Computed values

According to DFT-LDA, h-ScN (remark: doubtful) has a mean electronic relative permittivity of 8.632 and a long-wavelength refractive index (mean over directions) of 2.938. In experiments on ScN (Fm-3m), the electronic permittivity is 8.3 (film, spectroscopic ellipsometry) and the refractive index is 2.46.
At the GGA-PBEsol level, tetragonal Co-Pd compound CoPd3 (#123) (at p = 4 GPa) shows a net magnetic moment of 0.70 μB per atom. Experimentally, CoPd3 (alloy, Fm-3m) at ambient pressure has a saturation moment per atom of 0.85 μB (magnetic induction).
At the GGA-PBE level, Cu2NiAl (F-43m) (on the lattice of Cu2NiSn) shows a density of states within about 0.2 eV of the Fermi level of 0.468 states/eV per atom, a mean Fermi velocity of 7.440 10⁵ m/s and a largest spin moment on one atom of 0.000 μB.
At the GGA-PBE level, cubic K2NaAsCl6 (#225) (at p = 4 GPa) shows a volume of 24.9 Å³ per atom.
At the optB88-vdW level, monoclinic LuScSi2O7 (#5) (at p = 8 GPa) shows a calculated band gap of 4.91 eV.
According to GGA-PBEsol, cubic silver manganese silicide (Ag2MnSi) (#225) (remark: without LO-TO splitting) has a highest zone-center phonon frequency of 188 cm⁻¹.
At the SevenNet-0+D3(BJ) (machine-learned potential) level, monoclinic HfZr3S2Se6 (#6) shows a formation energy of -1.42 eV per atom.
At the PBE+D2 level, tetragonal Fe-Ru compound FeRu (#123) ([100] axis strained by +1%, remaining dimensions unchanged) (remark: doubtful) shows a density of states within about 0.2 eV of the Fermi level of 1.350 states/eV per atom, a mean Fermi velocity of 4.433 10⁵ m/s, an energy relative to the unstrained cell of 2.133 meV/atom and a uniaxial stress, positive in tension of 5.754 GPa.
According to PET-OMAD-S (machine-learned potential), InGaSb2 (P3m1) has a bulk modulus of 44 GPa.
According to GLLB-SC, příbramite (CuSbSe2) (under biaxial strain of +3% in the (001) plane) has a mean electron effective mass of 0.38 electron masses.
At the B3LYP level, cubic TiSiO4 (#216) (at p = 1.5 GPa) shows a calculated smallest direct gap of 6.423 eV.
At the PET-OMat-S (machine-learned potential) level, orthorhombic Au2GeS3 (#44) shows a volume of 22.6 Å³ per atom.